Simulation summary

Crystal & Space group & Case & Theory & Remark & Result & lab value \\
\hline
Sb$_{2}$OTe$_{2}$ & C2/m & neutral antimony-on-tellurium antisite defect (site 2 of 2), 30-atom supercell, elemental reference states & DFT-r2SCAN & doubtful: it includes the strain energy of another functional's geometry & formation enthalpy 0.81 eV & - \\
Ge$_{2}$N$_{2}$O (010) & Cmc2$_{1}$ & 8.7 Å thick film & DFT-PBEsol & - & calculated bandgap 1.68 eV & - \\
Zn$_{3}$CdS$_{4}$ & - & film with its surfaces parallel to the (11$\bar{2}$0) planes, ≈8-Å-thick layer with the outermost S substituted by Se, indices in the ordered crystal's lattice basis & PBE+D3 & - & calculated minimum direct band gap 2.247 eV & - \\
In$_{2}$SeS & R3m & - & PBE+D3(BJ) & - & formation energy per atom -0.54 eV/atom & - \\
VHfN$_{2}$ (11$\bar{2}$0) & P$\bar{6}$m2 & 3.6 Å thick film & DFT-PBEsol & - & WF 2.77 eV & - \\
iron (001) & Fm$\bar{3}$m & 3.4 Å thick film & DFT-PBEsol & doubtful & near-Fermi-level density of states (DOS, window half-width ≈ 0.2 eV) 2.434 states/eV per atom & - \\
Pd2TeS3 & P21 & - & PW91 & doubtful: it includes the strain energy of another functional's geometry & excess enthalpy over a mechanical mixture of Pa$\bar{3}$ PdTe$_{2}$ and Pa$\bar{3}$ PdS$_{2}$ 100.0 meV/atom & - \\
hcp Mg & P63/mmc & (10-10) surface, 16.5 Å film & PBE+D3(BJ) & - & WF 3.70 eV & Mg (P63/mmc): work function 3.7 eV (photoelectric) \\
Ga$_{3}$AlN$_{4}$ (010) & Cm & 4.7 Å thick film & DFT (LDA) & doubtful: it includes the strain energy of another functional's geometry & surface energy γ 2.37 J m⁻² & - \\
YLu$_{2}$N$_{3}$ (010) & Immm & 7.2 Å thick film & DFT-PBE & - & electron affinity 2.92 eV & - \\
GaIn$_{2}$As$_{3}$ (11$\bar{2}$0) & P3m1 & 8.4 Å thick film & DFT-PBEsol & - & surface energy γ 0.54 J m⁻² & - \\
Ga$_{2}$PAs (11$\bar{2}$0) & P3m1 & 5.9 Å thick film & HSE06@PBE & - & calculated bandgap 1.51 eV & bulk Ga2PAs (alloy, F-43m): band gap 2.0 eV (300 K) \\
SnSTe & P3m1 & isolated sheet, 4-layer stack & PBE+D3(BJ) & - & average nearest-neighbor distance 2.737 Å; thickness t measured between outermost atomic centres 21.76 Å; average spacing between adjacent layers 6.198 Å & - \\
In2Al2AsSb3 & Pm & neutral Sb vacancy (site 3 of 6), 32-atom cell, from the pure elements & DFT-PBE & - & formation enthalpy 2.54 eV & - \\
delta′-niobium nitride & P6$_{3}$/mmc & - & PW91 & - & near-Fermi-level density of states (DOS, window half-width ≈ 0.2 eV) 0.205 states/eV per atom; mean carrier speed at the Fermi energy 4.492 10⁵ m/s & - \\
SiSSe & P3m1 & isolated sheet, 2-layer stack & PBE+D3(BJ) & doubtful & valence band maximum below the vacuum level 5.91 eV & - \\
NbTaN$_{2}$ (010) & Imm2 & 7.2 Å thick film & DFT-PBE & - & WF 4.82 eV & - \\
barium sulfide (11$\bar{2}$0) & P6$_{3}$/mmc & 6.6 Å thick film & WC & doubtful: it includes the strain energy of another functional's geometry & surface energy γ 0.75 J m⁻² & - \\
NiAs-type CrSb & P63/mmc & (11-20) surface, 8.0 Å film & CHGNet 0.3.0 (machine-learned potential) & - & surface energy γ 0.68 J m⁻² & - \\
PdAu & R-3m & neutral Au vacancy, under -0.5% of biaxial strain in the (0001) plane ({111} on the underlying cubic axes), 32-atom cell, Pd-rich & DFT-PBEsol & - & formation enthalpy 1.22 eV & - \\
w-boron nitride & P6$_{3}$mc & zinc-for-boron substitution, substituted fraction x = 1/18 & DFT-PBEsol & doubtful & total spin moment m$_{s}$ of the cell 0.381 μ_B; max. atomic spin moment m$_{s}$ 0.044 μ_B & - \\
vanadium rhenium silicide (VReSi4) & #12 & (100) surface, d_slab = 11.6 Å & DFT-PBE & - & WF 4.49 eV & - \\
TiWTa$_{2}$Si$_{4}$ & Pmm2 & neutral tantalum-on-titanium antisite defect, 32-atom supercell, elemental reference states & PET-OMAD-S (machine-learned potential) & - & formation enthalpy 0.48 eV & - \\
Y$_{2}$CSe (11$\bar{2}$0) & R$\bar{3}$m & 3.7 Å thick film & DFT-PBEsol & - & valence band maximum below the vacuum level 3.38 eV & - \\
MoWTe$_{4}$ & Pmn2$_{1}$ & isolated sheet, 3-layer stack & PBE+D3(BJ) & - & WF 4.40 eV & - \\
zinc-blende GaP & F-43m & (110) surface, 5.8 Å film & DFT-PBE & - & valence band maximum below the vacuum level 5.42 eV & ionisation energy 5.95 eV ((110) face) \\
alpha-tantalum (001) & - & 10.0 Å thick film & DFT-PBEsol & - & WF 3.86 eV & work function 4.15 eV (single crystal, (001) face) \\
cubic indium nitride (110) & - & 3.6 Å thick film & PBE+D3(BJ) & doubtful: it includes the strain energy of another functional's geometry & surface energy γ 1.37 J m⁻² & - \\
SnPdAg$_{2}$ (100) & Pmmn & 7.0 Å thick film & PET-OMAD-S (machine-learned potential) & - & surface energy γ 0.89 J m⁻² & - \\
hcp manganese (0001) & P6$_{3}$/mmc & 16.1 Å thick film & DFT-PBE & doubtful & average nearest-neighbor distance 2.391 Å; slab thickness d between the centres of the outermost atoms 13.90 Å; shortest interatomic contact 2.362 Å & - \\
MoWS$_{2}$Se$_{2}$ & Pm & isolated sheet, 2-layer stack & DFT (LDA) & doubtful & valence band maximum below the vacuum level 6.01 eV & - \\
BiNa & P4/mmm & titanium-for-sodium substitution, substituted fraction x = 1/16 & DFT (LDA) & doubtful: it includes the strain energy of another functional's geometry & substitution energy 1.06 eV & - \\